First-principles data

SnGe in Fmmm, +1.5% shear strain between [010] and [100] | PET-OMAD-S (machine-learned potential) (remark: without LO-TO splitting) | top zone-centre optical mode: 203 cm⁻¹
CrFeN2 in P-4m2 | PET-OMat-S (machine-learned potential) (remark: without LO-TO splitting) | top zone-centre optical mode: 551 cm⁻¹
Au3Cl2Br in I4/mmm | PBEsol (remark: without LO-TO splitting) | top zone-centre optical mode: 192 cm⁻¹
SnGe3 in P-4m2, under biaxial strain of +2% in the (100) plane, other dimensions fixed | GFN1-xTB (tight binding) (remark: without LO-TO splitting) | top zone-centre optical mode: 216 cm⁻¹
WMoTe4, sheet, +2% biaxial strain in its plane | PBEsol (remark: without LO-TO splitting) | top zone-centre optical mode: 283 cm⁻¹
Ti2TaZrSi4 in Cmmm | PET-OMAD-S (machine-learned potential) (remark: without LO-TO splitting) | top zone-centre optical mode: 378 cm⁻¹
WS2, two-dimensional crystal | PBE (remark: without LO-TO splitting) | top zone-centre optical mode: 424 cm⁻¹
SiSn in F-43m | PET-MAD-S 1.6 (machine-learned potential) (remark: without LO-TO splitting) | top zone-centre optical mode: 337 cm⁻¹
IrO2 in P4_2/mnm | PBEsol (remark: without LO-TO splitting) | top zone-centre optical mode: 758 cm⁻¹ [experiment: highest zone-centre phonon = 752 cm⁻¹ (rutile, A1g, highest of Raman-active modes only, Raman scattering)]
Zr2GeSiS2 in P-4m2, biaxially strained by +1.6% in the (001) plane | PET-OMat-S (machine-learned potential) (remark: without LO-TO splitting) | top zone-centre optical mode: 301 cm⁻¹
ScInN2 in R-3m | MACE-MPA-0 (machine-learned potential) (remark: without LO-TO splitting) | top zone-centre optical mode: 495 cm⁻¹
Se in P3_121 | r2SCAN+D3(BJ) (remark: doubtful: it relaxed to a cell whose proportions differ from the given one's by over 8%; without LO-TO splitting) | top zone-centre optical mode: 234 cm⁻¹ [experiment: highest zone-centre phonon = 236 cm⁻¹ (chain-structured selenium, powder, Raman spectroscopy)]